{"formula": "tetragonal GaAl2N3", "sg": "I4/mmm, no. 139", "case": "under biaxial strain of -0.8% in the (001) plane", "xc": "DFT (PBEsol)", "lowest q = 0 optical phonon frequency ν_opt (minus sign if imaginary) [cm^-1]": 205.0, "orientation-averaged phonon thermal conductivity at 300 K [W/mK]": 29.01, "lattice thermal conductivity perpendicular to the c axis at 300 K [W/mK]": 32.98, "Tr(κL)/3 at 300 K with zero isotopic mass variance [W/mK]": 29.21}
{"formula": "CsKIn2O2", "sg": "Cm", "xc": "r2SCAN meta-GGA", "lowest q = 0 optical phonon frequency ν_opt (minus sign if imaginary) [cm^-1]": 54.21}
{"formula": "VRh3", "sg": "Pm-3m", "case": "+1.2% uniaxial strain along [001]", "xc": "HISS", "lowest q = 0 optical phonon frequency ν_opt (minus sign if imaginary) [cm^-1]": 124.9}
{"formula": "MgHg2Zn3S6", "sg": "P3m1", "case": "at 1.5 GPa", "xc": "PET-MAD-S 1.6 (machine-learned potential)", "lowest q = 0 optical phonon frequency ν_opt (minus sign if imaginary) [cm^-1]": 19.49}
{"formula": "tetragonal PdNiGe", "sg": "P4/nmm, no. 129", "case": "under biaxial strain of +1.5% in the (110) plane", "xc": "DFT (PBEsol)", "lowest q = 0 optical phonon frequency ν_opt (minus sign if imaginary) [cm^-1]": 92.74}
{"formula": "tetragonal Mg4NiGa", "sg": "I422, no. 97", "xc": "r2SCAN meta-GGA", "lowest q = 0 optical phonon frequency ν_opt (minus sign if imaginary) [cm^-1]": 122.5}
{"formula": "orthorhombic ScMoN3", "sg": "Ama2, no. 40", "case": "+4.5% biaxial strain parallel to (100), zero out-of-plane strain", "xc": "r2SCAN meta-GGA", "lowest q = 0 optical phonon frequency ν_opt (minus sign if imaginary) [cm^-1]": -134.3}
{"formula": "tetragonal rutile tin dioxide", "case": "uniaxial strain ε = -1.5% along [110]", "xc": "DFT (PBEsol)", "lowest q = 0 optical phonon frequency ν_opt (minus sign if imaginary) [cm^-1]": 93.57, "orientation-averaged phonon thermal conductivity at 300 K [W/mK]": 36.73, "lattice thermal conductivity perpendicular to the c axis at 300 K [W/mK]": 31.54, "c-axis component of the lattice thermal conductivity tensor at 300 K [W/mK]": 47.10, "Tr(κL)/3 at 300 K with zero isotopic mass variance [W/mK]": 38.54, "lab value": "unstrained SnO2 (P42/mnm): thermal conductivity 30.3 W/(m K) (ceramic, 311 K, 98% SnO2, bulk density 6.62 g/cm3), thermal conductivity 98 W/(m K) (along c, 300 K); unstrained SnO2 (rutile, P42/mnm): thermal conductivity 55 W/(m K) (in the basal plane)"}
{"formula": "tetragonal LaAu5", "sg": "P4/mmm, no. 123", "xc": "PET-OMAD-S (machine-learned potential)", "lowest q = 0 optical phonon frequency ν_opt (minus sign if imaginary) [cm^-1]": 44.46}
{"formula": "tetragonal Hg2BC2", "sg": "I4/mmm, no. 139", "xc": "HSE06 hybrid DFT", "lowest q = 0 optical phonon frequency ν_opt (minus sign if imaginary) [cm^-1]": 48.52}
{"formula": "tetragonal Zn3WN4", "sg": "I-42m, no. 121", "xc": "DFT (PBEsol)", "lowest q = 0 optical phonon frequency ν_opt (minus sign if imaginary) [cm^-1]": 140.6, "average high-frequency dielectric constant": 7.157, "isotropically averaged refractive index n(λ → ∞)": 2.675, "ne − no": 0.021}
{"formula": "tetragonal AuPt2Zn", "sg": "I-4m2, no. 119", "xc": "r2SCAN meta-GGA", "lowest q = 0 optical phonon frequency ν_opt (minus sign if imaginary) [cm^-1]": 86.41}
{"formula": "monoclinic wolframite scandium niobate", "case": "under biaxial strain of +2% in the (001) plane", "xc": "r2SCAN meta-GGA", "lowest q = 0 optical phonon frequency ν_opt (minus sign if imaginary) [cm^-1]": 132.7, "average high-frequency dielectric constant": 4.952, "isotropically averaged refractive index n(λ → ∞)": 2.225}
{"formula": "rhombohedral ordered Cd0.4Hg0.4Zn0.2S", "sg": "R3m, no. 160", "xc": "DFT (PBEsol)", "lowest q = 0 optical phonon frequency ν_opt (minus sign if imaginary) [cm^-1]": 21.57}
{"formula": "rhombohedral MgPt3O8", "sg": "R-3m, no. 166", "xc": "BEEF-vdW", "lowest q = 0 optical phonon frequency ν_opt (minus sign if imaginary) [cm^-1]": 131.2}
{"formula": "orthorhombic Zn2GaNO2", "sg": "Cmc21, no. 36", "xc": "PET-OMat-S (machine-learned potential)", "lowest q = 0 optical phonon frequency ν_opt (minus sign if imaginary) [cm^-1]": 99.80, "orientation-averaged phonon thermal conductivity at 300 K [W/mK]": 30.38, "Tr(κL)/3 at 300 K with zero isotopic mass variance [W/mK]": 32.10}